Cl4 Cr1 Fe1 (space group Cm) was studied in rev-vdW-DF2, where its magnetization M equals 1.31 μB/atom. Hf3 O16 Ti2 Zr3 (space group C2) (-1% biaxial strain in the (010) plane) was studied in SevenNet-l3i5 (machine-learned potential), where its average volume per atom equals 11.2 Å3/atom. In experiments on Ga1 Mn3 N1 (Pm-3m), the volume is 11.85 Å³/atom (diffraction). Within DFT-PBE, Ga1 Mn3 N1 (space group Pm-3m) (spins ferromagnetic) is found to have an average volume per atom of 10.7 Å3/atom. Within CHGNet 0.3.0 (machine-learned potential), Co1 Fe1 Li2 P2 (space group P-4m2) is found to have an average volume per atom of 12.9 Å3/atom. Within GFN1-xTB (tight binding), CuPt-ordered In2PAs is found to have an average volume per atom of 27.2 Å3/atom. Within DFT-PBEsol, Al1 As1 In1 Sb1 (space group P3m1) (remark: without LO-TO splitting) is found to have a highest phonon wavenumber at q = 0 (without LO–TO splitting) of 340 cm^-1. O6 Sn1 Sr2 Zr1 (space group P4/mcc) was studied in DFT (r2SCAN) (remark: doubtful: it includes the strain energy of another functional's geometry), where its E_f equals -3.08 eV/atom. Experiment gives Hf1 O4 Ti1 (orthorhombic, Pbcn) an optical gap of 3.42 eV (film, as deposited, indirect allowed transition, XPS Hf:Ti 0.48:0.52, optical absorption). Within PBE0, Hf1 O4 Ti1 (space group I-4m2) (+1.5% biaxial strain in the (001) plane) is found to have a calculated Eg of 4.26 eV. Mo1 Se1 Te1 (space group P-6m2) was studied in GW (G0W0@LDA) (remark: doubtful), where its calculated smallest direct gap equals 0.884 eV. Measurements on Mg1 O3 Zn2 (alloy, P63mc) find a band gap of 3.99 eV (film, optical transmission). Within HSE06@PBE, Mg1 O3 Zn2 (space group Imm2) (+2.4% uniaxial strain along [001]) is found to have a calculated Eg of 3.22 eV. Within DFT-PBEsol, O8 Si3 Sn1 (space group C2/m) is found to have a ρ of 5.177 g/cm³, a mean nearest-neighbour distance of 1.808 Å, a cell parameter a of 8.577 Å, a unit cell dimension b of 5.681 Å, a c of 4.359 Å and an angle between the a and c axes of the conventional cell of 91.63 °. WSO6 (space group P6/mmm) was studied in PET-OMat-S (machine-learned potential), where its minimum optical phonon frequency ω_min at the Γ point (imaginary modes negative) equals -556.1 cm^-1. In experiments on Ga1 Te1 (C2/m), the bulk modulus is 30 GPa (lattice constants under pressure). Ga1 Te1 (space group P63/mmc) (on the lattice of GaSe) was studied in PBE+D3(BJ), where its bulk modulus B equals 70 GPa. Within DFT (r2SCAN), Al6 Nb1 W1 (space group P4/mmm) (remark: without LO-TO splitting) is found to have a highest phonon wavenumber at q = 0 (without LO–TO splitting) of 379 cm^-1. Within DFT (LDA), C1 Ge1 Pb1 Sn1 (space group P-4m2) (remark: doubtful) is found to have an electronic density of states near the Fermi level (within about 0.2 eV) of 0.211 states/eV per atom. Within DFT-PBEsol, Fe4 Pt1 (space group R-3m) is found to have an electronic density of states near the Fermi level (within about 0.2 eV) of 0.752 states/eV per atom, a spin polarization ratio near the Fermi energy of -52.89 % and a maximum spin magnetic moment on a single atom of 2.737 μB. C2 Cs2 Pt1 (space group P-3m1) was studied in DFT (LDA), where its minimum optical phonon frequency ω_min at the Γ point (imaginary modes negative) equals 30.26 cm^-1. Fe1 Mn1 Ni6 (space group Fm-3m) was studied in AM05 (remark: doubtful: it includes the strain energy of another functional's geometry), where its E_f equals -0.09 eV/atom. O2 Ti1 (space group P3221) was studied in DFT-PBE, where its minimum optical phonon frequency ω_min at the Γ point (imaginary modes negative) equals -26.77 cm^-1. As measured, LiMgP (F-43m) has a band gap of 2.3 eV (cubic MgAgAs type (C1b, half-Heusler), powder, 300 K, UV-Vis diffuse reflectance). alpha-LiMgP was studied in HSE06@PBE, where its calculated Eg equals 2.20 eV. Within DFT-PBEsol, Al1 In1 P1 Sb1 (space group P3m1) (+0.75% biaxial strain in the (11-20) plane) is found to have a strain energy Es of 1.039 meV atom⁻¹ and a mean in-plane stress (negative in compression) of 0.827 GPa. As3 B1 Ga2 (space group Imm2) (-2% biaxial strain in the (010) plane) was studied in MACE-MPA-0 (machine-learned potential), where its strain energy Es equals 7.040 meV atom⁻¹ and its mean in-plane stress (negative in compression) equals -2.825 GPa. Within DFT (r2SCAN), C2 Ca3 Cd2 Hf3 (space group P-4m2) (-3% biaxial strain in the (001) plane) is found to have a cell parameter a of 4.533 Å, a c of 9.966 Å, a ρ of 7.334 g/cm³, a mean nearest-neighbour distance of 2.487 Å, a shortest C–neighbor distance in the first coordination shell of 2.177 Å and a longest C–X distance (X = first-shell neighbor) of 2.806 Å. Within DFT-PBEsol, Pb2 S1 Te1 (space group R-3m) (remark: doubtful) is found to have a harmonic average of the effective mass of holes over crystal directions of 0.105 mₑ. Within DFT-PBEsol, Hf2 N3 V1 (space group P2/m) is found to have an electronic density of states near the Fermi level (within about 0.4 eV) of 0.432 states/eV per atom, a spin polarization ratio near the Fermi energy of 18.30 % and a maximum spin magnetic moment on a single atom of 1.215 μB. As3 In4 P1 (space group I212121) was studied in DFT-PBEsol, where its ρ equals 5.430 g/cm³, its mean nearest-neighbour distance equals 2.591 Å, its cell parameter a equals 6.026 Å, its unit cell dimension b equals 6.027 Å and its c equals 24.09 Å. Ag1 Co1 Cu1 (space group Imm2) was studied in SevenNet-0 (machine-learned potential), where its bulk modulus B equals 116 GPa. La1 O6 Ti2 Y1 (space group P4/mmm) was studied in MACE-MPA-0 (machine-learned potential), where its bulk modulus B equals 210 GPa. As1 B3 P2 (space group I-4m2) (+1% uniaxial strain along [100]) was studied in DFT-PBEsol, where its average volume per atom equals 12.3 Å3/atom. Within B3LYP, In2 Se1 Te1 (space group Cm) (Cm order with 48% unlike pairs) is found to have a calculated Eg of 1.13 eV. A sheet of ZrSe2 was studied in HSEsol, where its electron affinity (EA) equals 5.00 eV. Within DFT-PBE, a two-dimensional crystal of Hf1 Mo1 S4 (on the lattice of TiMoS4) is found to have an electronic density of states near the Fermi level (within about 0.2 eV) of 0.505 states/eV per atom.